First-principles data

Formula; Space group; Method; Remark; Result; lab value
O8PdRe2; Fddd; vdW-DF3-opt2; -; "density 5.77 g cm⁻³; signed distance to the hull of all other phases (positive above) 53 meV/atom"; -
(1 1 1)-oriented O2Ru surface; Pa-3; r²SCAN; -; WF 5.67 eV; O2Ru (P42/mnm): work function = 4.8 eV
AsB2P; P-4m2; G0W0@r²SCAN, with spin-orbit coupling where it matters, averaged at 300 K, over all directions; -; average effective mass of holes in one-shot GW 0.39 m0; -
Cs2Sr2BiAsO6; P21; r²SCAN; -; total magnetic moment per atom 0.00 μB per atom; -
Tl2PbTeCl2; I4/mmm; r²SCAN+rVV10; -; total magnetic moment per atom 0.00 μB per atom; -
O3Ti2; Ibca; r²SCAN+U; -; volume per atom 11.1 Å³/atom; O3Ti2 (R-3c): volume = 10.44 Å³/atom (diffraction)
Fe4Co3; I4/mmm; r²SCAN; -; ΔHf -0.20 eV per atom; -
IrK2O6Ta; Fm-3m; r²SCAN; -; B0 205 GPa; -
Au5Na3S4; R-3m; r²SCAN; -; volume per atom 23.0 Å³/atom; -
Al2S3; Cc; r²SCAN+rVV10; -; total magnetic moment per atom 0.00 μB per atom; -
As3Ir4Sb9; R3; r²SCAN with spin-orbit coupling; -; "CBM spin splitting (r2SCAN) 29 meV; r2SCAN VBM valley splitting 0.000 meV"; -
SbSe2Tl; P2_1/m; r²SCAN+rVV10; -; "density 7.15 g cm⁻³; atomisation energy per atom 3.02 eV per atom"; -
AsRhZr; F-43m; r²SCAN; -; B0 160 GPa; -
Ga8In4Li6S5Se12Zn2; P-3m1; r²SCAN+rVV10; -; ΔHf -0.86 eV per atom; -
O5Si2Zn; Cccm; r²SCAN; without LO-TO splitting; highest phonon wavenumber at q = 0 (without LO–TO splitting) 1201 1/cm; -
hexagonal MoTe2; -; Boltzmann equation in r²SCAN+D4; -; "coherence fraction κC/(κP + κC) at 300 K from r2SCAN BTE calculations 0.11 %; average lattice thermal conductivity at 300 K from the Boltzmann transport equation with r2SCAN 18.41 W m-1 K-1; mean relative phonon linewidth at 300 K (BTE, r2SCAN) 0.40 %; lowest principal lattice thermal conductivity at 300 K from the phonon Boltzmann equation with r2SCAN force constants 2.01 W m-1 K-1; r2SCAN Boltzmann-transport lattice thermal conductivity anisotropy (highest/lowest direction) at 300 K 13.26"; thermal conductivity = 19 W/(m K) (single crystal, in the basal plane, 300 K, beam-offset TDTR)
Cu2O3; I-4m2; r²SCAN; -; "density 5.29 g cm⁻³; signed distance to the hull of all other phases (positive above) 375 meV/atom; atomisation energy per atom 3.51 eV per atom"; -
Cs2GeO4Sr; I-4; r²SCAN; -; calculated electronic band gap 3.90 eV; -
InBi; P4/nmm; r²SCAN; -; "minimum over directions of the r2SCAN phonon-limited resistivity ρ at 300 K 41.37 μΩ-cm; ratio of the largest to the smallest principal resistivity calculated with r2SCAN 1.87; ρph(77 K) from Ziman's formula with r2SCAN 11.35 μΩ-cm; phonon-limited (1/ρ)(dρ/dT) at T = 300 K from r2SCAN 0.339 % per K; Drude relaxation time at 300 K (r2SCAN) 9.3 fs; r2SCAN plasma frequency 3.27 eV"; -
AgO; C2/c; PBEsol; -; ΔHf -0.07 eV per atom; AgO (P21/c): formation enthalpy = -12 kJ/mol
MoO3; R3; r²SCAN; -; "density 4.43 g cm⁻³; signed distance to the hull of all other phases (positive above) 6 meV/atom; atomisation energy per atom 5.60 eV per atom"; "MoO3 (Pnma): density = 4.7 g/cm³ (298 K); MoO3 (orthorhombic, Pnma): cohesive energy = 2136 kJ/mol (atomization energy at 0 K)"
CaCu2Si; P6_3/mmc; r²SCAN; -; ΔHf -0.35 eV per atom; -
LiGaAlAsTe2; Cmc21; r²SCAN; -; ion-clamped dielectric constant (r²SCAN) 7.20; -
Ba6Bi3F8Sr; P4/mmm; r²SCAN+rVV10; -; volume per atom 25.6 Å³/atom; -